HfSn2S5Se [P3m1] by r2SCAN meta-GGA → theoretical largest E<sub>g</sub> near the Fermi energy 1.077 eV, theoretical energy gap between occupied and unoccupied states 1.077 eV
zinc-blende HgSe [F-43m], (110) surface, 8.8 Å film by WC → E<sub>vac</sub> − E<sub>CBM</sub> 4.59 eV
ordered In<sub>0.4</sub>Ga<sub>0.6</sub>N [R3m] by DFT (PBEsol) → theoretical energy gap between occupied and unoccupied states 0.174 eV, theoretical largest E<sub>g</sub> near the Fermi energy 0.227 eV [measured: In0.4Ga0.6N (alloy, P63mc): band gap = 2.05 eV (film, optical transmission)]
TiO2 [Pnma] by DFT (PBEsol) → formation energy from the elements -3.05 eV per atom [measured: TiO2 (phase not stated): formation enthalpy = -944.7 kJ/mol (298 K)]
Mo1 Te4 Ti1 [C2/m], 2D slab, 2 layers by r2SCAN meta-GGA → work function φ 5.18 eV
anatase HfO2 [I41/amd], neutral Hf vacancy, 30-atom cell by DFT (PBE) → net spin magnetic moment per cell 4 μB, largest single-site spin moment (m<sub>max</sub>) 0.643 μB
O10 Ta3 V1 [Amm2], Vac<sub>O</sub> (q = 0) center (site 5 of 6), 28-atom cell by DFT (PBE) → net spin magnetic moment per cell 2 μB
ordered Cs<sub>0.5</sub>K<sub>0.5</sub>F [P4/mmm] by DFT (PBEsol) → theoretical VBM–CBM gap 5.04 eV
NaLiNb2O6 [R3], neutral Nb-on-Li antisite, 40-atom cell by DFT (PBE) → average outward breathing displacement of the defect's nearest neighbours -0.105 Å, largest displacement magnitude among host-lattice atoms 0.255 Å
ordered CdSe<sub>0.5</sub>Te<sub>0.5</sub> (100) surface [Pmn2<sub>1</sub>], 8.9 Å film by PBEsol+D3(BJ) → E<sub>vac</sub> − E<sub>CBM</sub> 3.90 eV
Co3S4 [Fd-3m], Se substituting for S, 12.5% Se by DFT-LDA → electronic density of states near the Fermi level (within about 0.4 eV) 0.514 states/eV per atom
Al1 As1 Cu1 I1 [R3m], 2D slab, 4 layers by PBE+D3(BJ) → cleaving energy 0.56 J/m2